{"compound": "AlSe2", "space_group": "P63/mmc, hexagonal", "method": "RPA@r²SCAN", "E_f [eV atom⁻¹]": -0.53}
{"compound": "Mg3BN3", "space_group": "P4/mmm, tetragonal", "system": "+2% biaxial strain in the (001) plane, other dimensions held", "method": "DFT (LDA)", "calculated bandgap [eV]": 0.16}
{"compound": "PtCu6Tl", "space_group": "P-6m2, hexagonal", "method": "DFT-PBEsol", "volume per atom [A^3/atom]": 13.2}
{"compound": "LiLuNiGe", "space_group": "F-43m, cubic", "method": "DFT (LDA)", "hole conductivity effective mass (directional harmonic mean) [m0]": 0.309}
{"compound": "W5Mo", "space_group": "C2/m, monoclinic", "system": "+3.6% biaxial strain in the (100) plane", "method": "DFT-r2SCAN", "volume per atom [A^3/atom]": 16.7}
{"compound": "Co2Mg3", "space_group": "P-3m1, trigonal", "system": "on the lattice of Co2In3", "method": "DFT-PBEsol", "average DOS within approximately ±0.2 eV of the Fermi level [states/eV per atom]": 1.287, "spin polarization near EF [%]": -62.21, "elastic constant C11 [GPa]": 17.49, "elastic constant C12 [GPa]": 142.2, "elastic constant C13 [GPa]": 29.04, "elastic constant C33 [GPa]": 87.42}
{"compound": "wurtzite-stannite Cu2CdGeS4", "system": "-1.6% uniaxial strain along [001]", "method": "DFT-r2SCAN", "calculated minimum vertical band gap [eV]": 0.853, "lab value": "unstrained Cu2CdGeS4 (orthorhombic wurtzite-like, Pmn21): band gap = 2.05 eV (quoted from earlier experiment)"}
{"compound": "NpMn2Ge2", "space_group": "I4/mmm, tetragonal", "method": "DFT-PBEsol", "remark": "not the ground state", "volume per atom [A^3/atom]": 15.9}
{"compound": "Sc4AgNi2Li", "space_group": "R-3m", "method": "r²SCAN+rVV10", "average DOS within approximately ±0.2 eV of the Fermi level [states/eV per atom]": 0.683}
{"compound": "BaZrV2O8", "space_group": "P-3m1", "method": "DFT-r2SCAN", "energy at which optical absorption first reaches 10 per micrometre [eV]": 3.909, "reflectance (589 nm) [%]": 12.94, "index of refraction at 589 nm": 2.123, "index of refraction at 193 nm": 1.795}
{"compound": "Mn5Pt", "space_group": "C2/m, monoclinic", "method": "PET-OMat-S (machine-learned potential)", "frequency of the lowest Γ-point optical mode (negative values denote imaginary frequencies) [1/cm]": 120.1}
{"compound": "Ga3B2As4Sb", "space_group": "Cm, monoclinic", "method": "DFT-r2SCAN", "remark": "doubtful", "effective mass of electrons [m0]": 0.30}
{"compound": "LaRu3B2", "space_group": "P6/mmm, hexagonal", "method": "DFT-PBEsol", "volume per atom [A^3/atom]": 13.3, "lab value": "volume = 13.63 Å³/atom (diffraction)"}
{"compound": "Ta2PtNiCu2Al2", "space_group": "P-4m2, tetragonal", "method": "vdW-DF", "volume per atom [A^3/atom]": 14.9}
{"compound": "CdHfN2", "space_group": "P3m1, trigonal", "method": "DFT-r2SCAN", "θD from the mean sound velocity [K]": 359.6}
{"compound": "InGaSe2", "space_group": "P4/mmm, tetragonal", "method": "DFT-r2SCAN", "average DOS within approximately ±0.4 eV of the Fermi level [states/eV per atom]": 0.359}
{"compound": "C10H9NO2", "space_group": "P21, monoclinic", "system": "at 4 GPa", "method": "PET-OMAD-S+D3(BJ) (machine-learned potential)", "frequency of the lowest Γ-point optical mode (negative values denote imaginary frequencies) [1/cm]": 42.28}
{"compound": "Mg3CrN4", "space_group": "C2/m, monoclinic", "method": "DFT-r2SCAN", "effective mass of electrons [m0]": 1.21}
{"compound": "Sr6LiMgIn4", "space_group": "C2/m, monoclinic", "system": "-1% uniaxial strain along [100]", "method": "DFT-r2SCAN", "volume per atom [A^3/atom]": 34.1}
{"compound": "KYbO2", "space_group": "R-3m, rhombohedral", "system": "on the lattice of RbYbO2", "method": "SCAN+rVV10", "remark": "4f levels left out", "calculated minimum vertical band gap [eV]": 3.973}
{"compound": "CF3I", "space_group": "Cmce, orthorhombic", "system": "at 1.5 GPa", "method": "r²SCAN+rVV10", "effective mass of electrons [m0]": 6.02}
{"compound": "Li3In", "space_group": "I4/mmm, tetragonal", "system": "on the lattice of Pd3In", "method": "DFT-PBEsol", "elastic constant C44 [GPa]": 43.39}
{"compound": "Cr6FeNi5", "space_group": "Immm, orthorhombic", "method": "DFT-PBEsol", "average DOS within approximately ±0.4 eV of the Fermi level [states/eV per atom]": 1.484, "spin polarization near EF [%]": 7.50, "highest spin magnetic moment among all atomic sites [μB]": 1.946}
{"compound": "Mg2PbF6", "space_group": "P-31m, trigonal", "method": "GLLB-SC", "remark": "doubtful", "effective mass of electrons [m0]": 1.11}
{"compound": "LuCo2As2", "space_group": "I4/mmm, tetragonal", "method": "DFT-PBEsol", "frequency of the lowest Γ-point optical mode (negative values denote imaginary frequencies) [1/cm]": 106.4}
{"compound": "FeCo3Ni3", "space_group": "P63/m", "system": "-3.6% biaxial strain in the (0001) plane", "method": "mTASK", "average DOS within approximately ±0.4 eV of the Fermi level [states/eV per atom]": 0.602, "spin polarization near EF [%]": -60.01, "highest spin magnetic moment among all atomic sites [μB]": 2.930}
{"compound": "Ba5As2OSe", "space_group": "P4/mmm", "method": "DFT-PBEsol", "Voigt–Reuss–Hill shear modulus [GPa]": 22.61, "modulus of elasticity (Hill average) [GPa]": 57.16, "elastic constant C11 [GPa]": 82.35, "elastic constant C12 [GPa]": 18.62, "elastic constant C13 [GPa]": 20.96}
{"compound": "Ti3ZrO", "space_group": "Pm-3m, cubic", "method": "MACE-MPA-0 (machine-learned potential)", "Voigt–Reuss–Hill shear modulus [GPa]": 46.62, "modulus of elasticity (Hill average) [GPa]": 125.0, "elastic constant C11 [GPa]": 165.0, "elastic constant C12 [GPa]": 114.2, "elastic constant C44 [GPa]": 69.96, "Hill-averaged Poisson ratio": 0.341}
{"compound": "AuInS2", "space_group": "P42/m, tetragonal", "system": "+1% biaxial strain in the (001) plane, other dimensions held", "method": "LAK", "calculated bandgap [eV]": 3.10}
{"compound": "Cd2SnHg3Te6", "space_group": "Cm, monoclinic", "method": "DFT-PBEsol", "volume per atom [A^3/atom]": 27.7}
{"compound": "FeIr4Mg3", "space_group": "P4/mmm, tetragonal", "method": "DFT-r2SCAN", "elastic constant C13 [GPa]": 134.8, "elastic constant C33 [GPa]": 248.1, "elastic constant C44 [GPa]": 117.1, "highest spin magnetic moment among all atomic sites [μB]": 3.332, "Hill-averaged Poisson ratio": 0.281, "longitudinal wave speed cL in a polycrystal [km s⁻¹]": 4.784}
{"compound": "WS2", "system": "sheet, -0.5% biaxial strain in its plane", "method": "DFT-r2SCAN", "remark": "without LO-TO splitting", "maximum zone-center phonon frequency (no LO-TO splitting) [1/cm]": 440}